First-principles data

Task: estimate the DFT (r2SCAN) result for rhombohedral Mg2S5Se2Sn5 in R3m, #160 (on the lattice of Mg2Pb5S5Se2).
Answer: density of states within about 0.4 eV of the Fermi energy 0.045 states/eV per atom

Task: estimate the HSE06+D3(BJ) result for trigonal HfPt3Se6Te2 in P3m1, #156 (remark: doubtful: it includes the strain energy of another functional's geometry).
Answer: formation energy -0.70 eV atom⁻¹

Q: What does SCAN give for cubic HfK2O6Po in Fm-3m, #225 (remark: doubtful)?
A: The hole eff. mass (directional harmonic avg.) is 1.422 m₀.

Q: What does DFT (PBEsol) give for monoclinic cadmium aluminate in P2_1/m, #11?
A: The V/N is 10.3 Å³/atom.

Task: estimate the hybrid DFT (HSE06) result for tetragonal lithium aluminum selenide in I4/mcm, #140.
Answer: calculated minimum vertical band gap 3.747 eV
When LiAlSe2 (Pna21) is measured, the band gap is 3.6 eV (powder, optical band gap).

Task: estimate the optPBE-vdW result for hexagonal Fe2Ni7 in P-62m, #189.
Answer: density of states within about 0.2 eV of the Fermi energy 0.926 states/eV per atom, spin polarization near the Fermi level -61.66 % and largest atomic spin magnetic moment 2.647 μB

Q: What does DFT (PBEsol) give for orthorhombic Ag3CuO12V4 in Immm, #71 (+1.5% biaxial strain in the (001) plane)?
A: The E_strained − E_unstrained is 5.574 meV atom⁻¹ and the average in-plane stress (σxx + σyy)/2 (tensile > 0) is 6.278 GPa.

Q: What does HSE06+D3 give for WS2 in P-6m2 (at 0.5 GPa)?
A: The calculated minimum vertical band gap is 2.376 eV.
In the lab, WS2 (phase not stated) at ambient pressure shows a smallest direct gap of 1.93 eV (single crystal, 5 K, exciton transition at K point, optical absorption).